Calculated properties

Formula & Space group & Case & Theory & Remark & Result & experiment \\
\hline
Cu$_6$AlSi & Pmm2, #25 & - & DFT (LDA) & - & electronic density of states near the Fermi level (within about 0.2 eV) 0.262 states/eV per atom & - \\
Sr$_2$ZnN$_2$ & I4/mmm, #139 & ε$_{biax}$ = -1% in the (100) plane & GLLB-SC & - & calculated bandgap 2.36 eV & - \\
BaSrSnTiO$_6$ & Pmmm, #47 & - & MACE-MPA-0 (machine-learned potential) & without LO-TO splitting & maximum zone-center phonon frequency (no LO-TO splitting) 705 cm-1 & - \\
PdPt$_2$Te$_3$ & Cmc2$_1$, #36 & ε$_{biax}$ = +2% in the (001) plane & DFT-r2SCAN & - & electronic density of states near the Fermi level (within about 0.4 eV) 0.554 states/eV per atom & - \\
WSSe & - & 2D form, +2% uniaxial strain along the shortest lattice vector & HSE06@PBE & - & calculated bandgap 2.03 eV & - \\
La$_4$TiCAs$_4$ & P$\bar{6}$m2, #187 & - & optB86b-vdW & doubtful: it includes the strain energy of another functional's geometry & formation energy from the elements -0.68 eV atom⁻¹ & - \\
PdTeSe & P3m1, #156 & ε$_{biax}$ = +3% in the (0001) plane & rSCAN & - & electronic density of states near the Fermi level (within about 0.2 eV) 0.429 states/eV per atom & - \\
L12 AuCu$_3$ & Pm$\bar{3}$m, #221 & - & LDA+SOC & - & cell volume per atom 12.3 Å³ per atom & volume 13.08 Å³/atom (diffraction) \\
Ba2PbGeF12 & C2/m & -3% uniaxial strain along [010] & DFT-PBEsol & - & conduction-band effective mass 1.21 m₀ & - \\
Y$_2$Al$_3$BN$_6$ & Cm, #8 & - & DFT-PBE & - & volumetric mass density 3.933 g/cc; mean nearest-neighbour distance 1.840 Å; unit-cell edge length a 12.27 Å; lattice parameter b 3.172 Å; unit cell dimension c 7.679 Å; angle between the a and c axes of the conventional cell 92.78 ° & - \\
HfAl & Imma, #74 & - & DFT-PBE & doubtful: it includes the strain energy of another functional's geometry & total energy with respect to the P$\bar{6}$m2-ordered phase -185.1 meV atom⁻¹ & - \\
ordered Cd$_{0.5}$Zn$_{0.5}$Te & P$\bar{4}$m2, #115 & ε$_{biax}$ = +2.4% in the (110) plane & PBE0@PBE & - & calculated bandgap 2.20 eV & - \\
VCr2N3 & P-6m2 & - & DFT-PBE & - & cell volume per atom 8.3 Å³ per atom & - \\
ordered MoS$_{1.5}$Se$_{0.5}$ & - & 2D form & DFT-PBEsol & doubtful & E$_{vac}$ − E$_{CBM}$ 3.85 eV & - \\
BaZrAl$_4$Ge$_4$ & P2/m, #10 & (001) plane strained biaxially by -1.5%, remaining dimensions unchanged & DFT-PBE & - & electronic density of states near the Fermi level (within about 0.2 eV) 0.407 states/eV per atom; mean biaxial stress (tension positive) -2.465 GPa & - \\
Nd$_2$PdO$_4$ & I4/mmm, #139 & at the lattice parameters of Nd$_2$CuO$_4$ & DFT-PBE & - & largest atomic spin magnetic moment 2.874 μ_B & - \\